First-principles data

1. fcc calcium (Fm$\bar{3}$m, cubic), P = 1 GPa: GGA-PBEsol electrical resistivity at 300 K 12.4 uOhm cm [experiment: Ca (Fm-3m) at ambient pressure: resistivity = 3.36 μΩ cm (electrical conductivity)]
2. Ta (Im-3m), -0.5% biaxial strain in the (001) plane: r²SCAN electrical resistivity at 300 K 14.1 uOhm cm [experiment: unstrained Ta (Im-3m): resistivity = 13.5 μΩ cm (bulk)]
3. ZrTi3N4 (Pm-3m): r²SCAN electrical resistivity at 300 K 23.1 uOhm cm
4. CsCl-type CaCd: r²SCAN electrical resistivity at 300 K 10.8 uOhm cm
5. Pt$_{2}$Si (diplatinum silicide) (I4/mmm, tetragonal), +0.75% uniaxial deformation along [100]: GGA-PBEsol electrical resistivity at 300 K 4.3 uOhm cm [experiment: Pt2Si (I4/mmm): resistivity = 35.2 μΩ cm (film, 295 K, four-point probe)]
6. antiperovskite La$_{3}$AlN, using the La$_{3}$InN cell parameters: GGA-PBEsol electrical resistivity at 300 K 35.2 uOhm cm
7. NbTa$_{2}$ (P$\bar{3}$m1, trigonal), using the NbMo$_{2}$ cell parameters: GGA-PBEsol electrical resistivity at 300 K 13.5 uOhm cm
8. ZrMoC (I41md), on the lattice of TiMoC: GGA-PBEsol electrical resistivity at 300 K 74.5 uOhm cm
9. InTe (Fm-3m), at 6 GPa: GGA-PBEsol electrical resistivity at 300 K 10.6 uOhm cm
10. NiAs-type scandium monotelluride, +1.2% uniaxial deformation along [0001]: GGA-PBEsol electrical resistivity at 300 K 49.0 uOhm cm
11. AgCuAl (F$\bar{4}$3m, cubic): GGA-PBEsol electrical resistivity at 300 K 6.0 uOhm cm
12. AgAl (P3m1, trigonal): GGA-PBEsol electrical resistivity at 300 K 9.0 uOhm cm